First-principles data

[HSE06@PBE] HfZr2O6 in No. 71, at p = 16 GPa: calculated energy band gap = 5.62 eV
[PBE+D3(BJ)] magnesium metasilicate in No. 161, -1.6% [1-100] uniaxial strain: strain energy = 2.859 meV per atom, longitudinal stress in uniaxial tension (+) or compression (−) = -6.681 GPa
[HSE06@PBE] Si2CO6 in No. 5, ε = +2% along [010], all other strain components zero: calculated energy band gap = 7.94 eV
[MACE-MPA-0+D3(BJ) (machine-learned potential)] SiCl3 in No. 12, +4.5% [010]/[100] shear strain: frequency of the lowest Γ-point optical mode (negative values denote imaginary frequencies) = 29.02 cm⁻¹
[CHGNet 0.3.0 (machine-learned potential)] boron nitride in No. 216 (remark: without LO-TO splitting): highest Γ-point phonon frequency = 767 cm⁻¹ [lab value: highest zone-centre phonon 1054 cm⁻¹]
[r²SCAN+rVV10] CdH2O2 in No. 164: harmonic mean of the directional hole effective masses = 1.137 m_0, Hill shear modulus = 27.24 GPa, Young's modulus (Voigt–Reuss–Hill average) = 70.70 GPa, C11 = 123.4 GPa, C12 = 61.02 GPa
[EAM (force field)] CoAg2Al5 in P-3m1 (remark: doubtful: it relaxed to a cell whose proportions differ from the given one's by over 8%): Hill shear modulus = 32.23 GPa, Young's modulus (Voigt–Reuss–Hill average) = 87.22 GPa, C11 = 171.5 GPa, C12 = 92.17 GPa, C13 = 67.52 GPa, C33 = 119.2 GPa
[DFT (PBE)] Sn4PbGeTe6 in No. 12 (remark: doubtful: it includes the strain energy of another functional's geometry): formation energy per atom = -0.27 eV/atom
[HSE06 hybrid DFT] CoI2, sheet, on the lattice of FeI2 (remark: doubtful: this k-mesh is coarse for a metal): workfunction = 5.47 eV
[r2SCAN meta-GGA] cubic perovskite calcium zirconate: V/N = 13.9 Å3/atom [lab value: volume 12.99 Å³/atom (diffraction)]
[DFT (PBE)] hexagonal tungsten carbide, ε_biax = +1% in the (0001) plane, all other strains zero: calculated energy band gap = 0.00 eV [lab value: unstrained WC (P-6m2): band gap 0 eV (a metal, no gap)]
[DFT (PBE)] K2CoNiO4 in P-3m1: formation energy per atom = -1.07 eV/atom